First-principles data

1. orthorhombic S2Sb2Se in Pnma, orthorhombic: MACE-MPA-0+D3(BJ) (machine-learned potential) cell volume per atom 25 Å^3/atom
2. (001) β-AlGaO3 surface in C2/m, monoclinic, slab thickness = 22.4 Å: MACE-MPA-0 (machine-learned potential) specific surface energy 1.9 J/m2
3. hexagonal ZrN (zirconium(III) nitride) in P63/mmc, hexagonal, (10-10) surface, slab thickness = 11.0 Å: CHGNet 0.3.0 (machine-learned potential) specific surface energy 1.0 J/m2
4. tetragonal GeS8Sn3 in I-42m, tetragonal: PBE+D3(BJ) (remark: doubtful) static dielectric constant 11
5. orthorhombic AgCa in Cmcm, orthorhombic: r²SCAN lattice constant a 4.119 Å, lattice parameter b 11.26 Å, cell length c 4.640 Å, ρ 4.566 g/cm3, avg. NN distance rNN 3.009 Å, minimum interatomic distance 2.843 Å [experiment: a = 4.052, b = 11.447, c = 4.644 Å (single crystal, single-crystal X-ray diffraction, on the paper's own axes)]
6. monoclinic AlGaInN6Sc3 in Cm, monoclinic: PBEsol average nearest-neighbor distance around Al (CN = 6) 2.124 Å, average nearest-neighbor distance around Ga (CN = 6) 2.164 Å
7. (010) orthorhombic NbO4Ti surface in Cmmm, orthorhombic, slab thickness = 10.2 Å: PBE specific surface energy 0.5 J/m2
8. Heusler Ru2TiSn in Fm-3m, (110) surface, 6.6 Å film: PBEsol vacuum work function 4.4 eV